Compound; Symmetry; Method; Volume [Å³ per atom]; experiment
rhombohedral lanthanum gallate; R-3c; hybrid DFT (HSE06); 11.7; volume 11.91 Å³/atom (diffraction)
triclinic Ba2Se3; P-1; DFT (r2SCAN); 34.3; -
Ni3Co; P63/mmc; BEEF-vdW; 11.1; -
MnPdS2; R-3m; DFT-PBEsol; 15.2; -